compound, symmetry, system, expt., method, result
ordered Hf0.5Zr1.5C, P-3m1, "P_C defect (next to 6 Zr), 1-in-12 replacement", -, r2SCAN meta-GGA, unit-cell parameter a 6.683 Å; c 5.417 Å; mean distance between the dopant and its 6 nearest neighbours 2.488 Å; atomic volume change ΔΩ/Ω0 1.657 %
barium silicide, P6/mmm, "Ca_Ba defect, 1-in-12 replacement", -, r2SCAN meta-GGA, unit-cell parameter a 4.127 Å; c 5.055 Å; mean distance between the dopant and its 12 nearest neighbours 3.409 Å; atomic volume change ΔΩ/Ω0 -1.339 %
ordered Cd0.6Zn0.4S, R3m, -, -, DFT (PBEsol), unit-cell parameter a 3.971 Å; c 49.27 Å
ordered BeSiP1.5As0.5, C2, "Sn_Si defect, 1-in-16 replacement", -, HSE06 hybrid DFT, unit-cell parameter a 11.55 Å; cell length b 5.177 Å; c 5.180 Å; mean distance between the dopant and its 4 nearest neighbours 2.484 Å; atomic volume change ΔΩ/Ω0 1.193 %
ordered In0.375Ga0.625Te0.5Se0.5, Pm, -, -, r2SCAN+D3(BJ), unit-cell parameter a 6.969 Å; cell length b 4.014 Å; c 16.93 Å
lithium tetraiodogallate, I-4, "Pb_Ga defect, 1-in-5 replacement", -, HSE06 hybrid DFT, unit-cell parameter a 6.825 Å; c 11.52 Å; mean distance between the dopant and its 4 nearest neighbours 2.940 Å; atomic volume change ΔΩ/Ω0 4.155 %
SiGe, Pmma, "Sb substituting for Si, 1 in 16", -, r2SCAN meta-GGA, unit-cell parameter a 3.939 Å; cell length b 3.940 Å; c 5.586 Å; mean distance between the dopant and its 4 nearest neighbours 2.607 Å; atomic volume change ΔΩ/Ω0 1.619 %
TiPtNiZn, I-4m2, "Ta_Ti defect, 1-in-8 replacement", -, r2SCAN meta-GGA, unit-cell parameter a 3.871 Å; c 7.268 Å; mean distance between the dopant and its 12 nearest neighbours 2.695 Å; atomic volume change ΔΩ/Ω0 0.727 %
Zr3Ti3SiAs2, P31m, "Bi substituting for As, 1 in 6", -, r2SCAN meta-GGA, unit-cell parameter a 7.022 Å; c 3.807 Å; mean distance between the dopant and its 9 nearest neighbours 2.895 Å; atomic volume change ΔΩ/Ω0 2.542 %
CaNi2RuO6, R3, "Os_Ru defect, 1-in-4 replacement", -, r2SCAN meta-GGA, unit-cell parameter a 5.178 Å; c 14.04 Å; mean distance between the dopant and its 6 nearest neighbours 1.924 Å; atomic volume change ΔΩ/Ω0 1.056 %
iridium triiodide, C2/m, -, "a = 6.802, b = 11.791 Å (single crystal, 298 K, single-crystal X-ray diffraction, on the paper's own axes), density 7.4 g/cm³ (monoclinic)", r2SCAN+rVV10, unit-cell parameter a 6.824 Å; cell length b 11.82 Å; c 6.834 Å; ρ 7.259 g cm⁻³; average nearest-neighbour interatomic distance 2.670 Å; β (conventional cell) 108.0 deg
L12 TiPt3, -, "Mo_Pt defect, 1-in-24 replacement", -, r2SCAN meta-GGA, unit-cell parameter a 3.921 Å; mean distance between the dopant and its 12 nearest neighbours 2.751 Å; atomic volume change ΔΩ/Ω0 -0.037 %
copper zinc tin sulphide, I-42m, "Cd_Cu defect, 1-in-10 replacement", -, r2SCAN meta-GGA, unit-cell parameter a 5.458 Å; c 10.92 Å; mean distance between the dopant and its 4 nearest neighbours 2.520 Å; atomic volume change ΔΩ/Ω0 2.635 %
B20 ruthenium monosilicide, -, "Y_Ru defect, 1-in-16 replacement", -, r2SCAN meta-GGA, unit-cell parameter a 4.754 Å; mean distance between the dopant and its 13 nearest neighbours 2.816 Å; atomic volume change ΔΩ/Ω0 2.889 %
CaMoSiO5, C2/c, "In_Si defect, 1-in-4 replacement", -, r2SCAN meta-GGA, unit-cell parameter a 6.769 Å; cell length b 8.924 Å; c 7.275 Å; mean distance between the dopant and its 4 nearest neighbours 2.012 Å; atomic volume change ΔΩ/Ω0 3.417 %
La4Te3S, R-3m, "Y substituting for La (next to 6 Te), 1 in 16", -, r2SCAN meta-GGA, unit-cell parameter a 4.433 Å; c 44.61 Å; mean distance between the dopant and its 6 nearest neighbours 3.122 Å; atomic volume change ΔΩ/Ω0 -0.918 %
BaI4, P-1, -, -, r2SCAN meta-GGA, unit-cell parameter a 6.427 Å; cell length b 8.923 Å; c 9.388 Å; ρ 4.454 g cm⁻³; average nearest-neighbour interatomic distance 3.152 Å; shortest nearest-neighbor distance 2.896 Å
LaGeI, P-3m1, -, "a = 4.272, c = 11.835 Å", r2SCAN+D3(BJ), unit-cell parameter a 4.388 Å; c 11.69 Å; ρ 5.768 g cm⁻³; average nearest-neighbour interatomic distance 3.007 Å; average spacing between adjacent layers 11.69 Å
Ga5Al2Sb7, P1, -, -, DFT (PBEsol), unit-cell parameter a 6.124 Å; cell length b 7.501 Å; c 9.682 Å
La2Pd3TiSn4, C222, -, -, r2SCAN meta-GGA, unit-cell parameter a 6.318 Å; cell length b 6.326 Å; c 11.56 Å
Ti2NiB2, P4/mbm, "Cu_Ni defect, 1-in-8 replacement", -, r2SCAN meta-GGA, unit-cell parameter a 5.540 Å; c 3.386 Å; mean distance between the dopant and its 4 nearest neighbours 2.281 Å; atomic volume change ΔΩ/Ω0 0.480 %
KPbIrH6, P3m1, -, -, r2SCAN meta-GGA, unit-cell parameter a 5.106 Å; c 5.273 Å
La5YAs6, C2/m, -, -, r2SCAN meta-GGA, unit-cell parameter a 7.522 Å; cell length b 13.03 Å; c 7.521 Å
HfCo2B2, I4/mmm, -, -, r2SCAN meta-GGA, unit-cell parameter a 3.437 Å; c 8.468 Å; ρ 10.56 g cm⁻³; average nearest-neighbour interatomic distance 2.136 Å; shortest nearest-neighbor distance 1.972 Å